{"compound": "InGa3N2As2", "space_group": "Cm", "system": "at 3 GPa", "method": "HSE06 hybrid DFT", "density of states within about 0.2 eV of the Fermi level [states/eV per atom]": 0.045}
{"compound": "cubic perovskite BaNbO3", "system": "+2% isotropic strain within the (110) plane", "method": "WC", "density of states within about 0.2 eV of the Fermi level [states/eV per atom]": 0.261}
{"compound": "CuSn3", "space_group": "Pm-3m", "method": "r2SCAN meta-GGA", "remark": "doubtful", "density of states within about 0.2 eV of the Fermi level [states/eV per atom]": 0.328, "mean Fermi velocity [10⁵ m/s]": 9.786}
{"compound": "hcp Ni", "space_group": "P63/mmc", "method": "rev-vdW-DF2", "density of states within about 0.2 eV of the Fermi level [states/eV per atom]": 2.051, "mean Fermi velocity [10⁵ m/s]": 2.082, "spin polarisation near the Fermi level [%]": -83.29, "largest spin moment on one atom [μB]": 0.618, "experiment": "Ni (Fm-3m): ordered moment = 0.62 μB (for Ni, neutron scattering)"}
{"compound": "TbCu4Au", "space_group": "F-43m", "method": "DFT (PBEsol)", "density of states within about 0.2 eV of the Fermi level [states/eV per atom]": 1.597, "spin polarisation near the Fermi level [%]": -69.38, "largest spin moment on one atom [μB]": 5.825, "experiment": "ordered moment = 8.9 μB (for Tb, neutron powder diffraction)"}
{"compound": "Pb2Se3", "space_group": "R-3c", "system": "-0.5% isotropic strain within the (0001) plane", "method": "DFT-LDA", "density of states within about 0.2 eV of the Fermi level [states/eV per atom]": 0.871}
{"compound": "UNi4In", "space_group": "F-43m", "system": "+1.5% strain applied along the [110] axis", "method": "r2SCAN meta-GGA", "density of states within about 0.2 eV of the Fermi level [states/eV per atom]": 1.015, "spin polarisation near the Fermi level [%]": 23.15, "largest spin moment on one atom [μB]": 1.541}
{"compound": "TiMo2Se6", "space_group": "P3m1", "system": "+1.8% shear strain between [1-100] and [11-20]", "method": "GFN1-xTB (tight binding)", "density of states within about 0.2 eV of the Fermi level [states/eV per atom]": 0.523, "energy relative to the unstrained cell [meV/atom]": 0.796, "shear stress [GPa]": 0.717}
{"compound": "In3AlP4", "space_group": "R-3m", "system": "+1.5% uniaxial strain along [0001]", "method": "r2SCAN meta-GGA", "remark": "doubtful", "density of states within about 0.2 eV of the Fermi level [states/eV per atom]": 0.448}
{"compound": "BaSbAs", "space_group": "P21/m", "method": "TM", "remark": "doubtful", "density of states within about 0.2 eV of the Fermi level [states/eV per atom]": 0.317}
{"compound": "Ti3S3Se2Te", "space_group": "P3m1", "method": "MS1", "density of states within about 0.2 eV of the Fermi level [states/eV per atom]": 0.275}
{"compound": "PtTa2S4Se2", "space_group": "C2/m", "system": "at 6 GPa", "method": "DFT-LDA", "density of states within about 0.2 eV of the Fermi level [states/eV per atom]": 0.158}
{"compound": "Mg2Sc2Pt3", "space_group": "R-3m", "system": "-1.5% isotropic strain within the (0001) plane", "method": "DFT (PBEsol)", "density of states within about 0.2 eV of the Fermi level [states/eV per atom]": 0.520, "energy relative to the unstrained cell [meV/atom]": 5.454, "mean in-plane stress, positive in tension [GPa]": -3.227}
{"compound": "MnFe2Co4Pt2", "space_group": "P3m1", "method": "DFT (PBEsol)", "density of states within about 0.2 eV of the Fermi level [states/eV per atom]": 1.286, "spin polarisation near the Fermi level [%]": -35.95, "largest spin moment on one atom [μB]": 2.732}
{"compound": "TaTi2S2Se4", "space_group": "Cm", "system": "-1.5% biaxial strain in the (001) plane, other dimensions held", "method": "DFT-LDA", "density of states within about 0.2 eV of the Fermi level [states/eV per atom]": 0.440}
{"compound": "Cr4BC", "space_group": "I422", "system": "-0.8% isotropic strain within the (001) plane", "method": "LDA (VWN)", "density of states within about 0.2 eV of the Fermi level [states/eV per atom]": 0.865}
{"compound": "SrPdCu4", "space_group": "P-6m2", "system": "+0.75% isotropic strain within the (0001) plane", "method": "r2SCAN meta-GGA", "remark": "doubtful: the k-mesh, or the interpolation on it, may be too coarse", "density of states within about 0.2 eV of the Fermi level [states/eV per atom]": 0.286}
{"compound": "Y2Ni2Ga3", "space_group": "C2/m", "method": "DFT (PBEsol)", "density of states within about 0.2 eV of the Fermi level [states/eV per atom]": 0.712}
{"compound": "Y3Zn2Ga", "space_group": "P-3m1", "system": "+2.4% biaxial strain parallel to (0001), zero out-of-plane strain", "method": "rMS-RPBEl", "density of states within about 0.2 eV of the Fermi level [states/eV per atom]": 0.816}
{"compound": "SbBTe", "space_group": "R-3m", "method": "HISS", "density of states within about 0.2 eV of the Fermi level [states/eV per atom]": 0.315}
{"compound": "AgGaTe2", "space_group": "P3m1", "method": "MGGAC", "density of states within about 0.2 eV of the Fermi level [states/eV per atom]": 0.259, "mean Fermi velocity [10⁵ m/s]": 3.695}
{"compound": "Rh3Cu2", "space_group": "R-3m", "method": "optB86b-vdW", "density of states within about 0.2 eV of the Fermi level [states/eV per atom]": 1.069}
{"compound": "MoPt3", "space_group": "Pm-3m", "method": "r2SCAN meta-GGA", "density of states within about 0.2 eV of the Fermi level [states/eV per atom]": 0.706, "mean Fermi velocity [10⁵ m/s]": 3.743, "spin polarisation near the Fermi level [%]": 68.93, "largest spin moment on one atom [μB]": 1.678}
{"compound": "Zr3Co2Cu3", "space_group": "P-62m", "system": "-1.5% uniaxial strain along [0001]", "method": "MS-PBEl", "density of states within about 0.2 eV of the Fermi level [states/eV per atom]": 0.837}